Computed values

LDA gives Sc3InO (Pm-3m) a volume of 16.4 Å3/atom.

r2SCAN gives YSc2Zr2Si3 (Cmcm) a crystal density of 4.59 g cm⁻³, an energy relative to competing phases of 38 meV atom⁻¹, an atomization energy per atom of 5.50 eV/atom and a DOS at E_F of 0.54 per eV per atom.

PBEsol predicts that LiMg4In (Cmmm) has a 300 K nanowire resistivity for a square cross section 8 nm on a side of 19.2 μΩ cm.

r2SCAN predicts that Ag3P2Te (P2_1/c) has a magnetic moment per atom of 0.00 μ_B/atom.

DD-RSH-CAM with spin-orbit coupling gives AgAlSiTe4 (I-4) a calculated VBM–CBM gap of 1.64 eV.

r2SCAN predicts that Bi3Se4 (R-3m) has an RMS Fermi velocity v_F,rms of 5.24 10⁵ m/s and an intermediate-to-minimum plasma frequency ratio of 2.9.

Boltzmann equation in PET-MAD, on a structure that the potential relaxed and DFT didn't predicts that LiCaN (Pnma) (temperature: 300) has an average lattice thermal conductivity at 300 K from the Boltzmann transport equation with a machine-learned potential of 8.71 W/mK, a lattice thermal conductivity along the most conductive direction at 300 K from the Boltzmann transport equation with a machine-learned potential of 11.78 W/mK, a MLIP-BTE phonon thermal conductivity at 300 K, minimised over all directions of 6.55 W/mK, a κ_ph anisotropy ratio (max/min, 300 K, MLFF + BTE) of 1.80, a mean phonon thermal conductivity κ_ph at 300 K for isotopically pure material (Boltzmann transport, machine-learned force field) of 8.84 W/mK and a mean frequency-normalised phonon linewidth at 300 K from MLIP-based Boltzmann transport of 2.1 %.

phonons alone in PBEsol, at 300 K predicts that Lu2IrPd (Fm-3m) has an electron mean free path λ (300 K) of 19.9 nm.

HSE06 with 33% exact exchange predicts that chalcopyrite TlCuS2 (share: 33) has a HSE06 bandgap (33% HF exchange) of 0.34 eV.

HSE06 predicts that BaMgSnSe4 (I-4) has a calculated smallest direct gap of 2.73 eV.

r2SCAN predicts that YPt3P (P4mm) has an enthalpy of formation of -1.10 eV/atom.

r²SCAN+rVV10 gives rucklidgeite (PbBi2Te4) a calculated VBM–CBM gap of 0.78 eV. Experimentally, it has a band gap of 0.23 eV (an indirect gap, at 17 K, by angle-resolved photoemission, on a single crystal).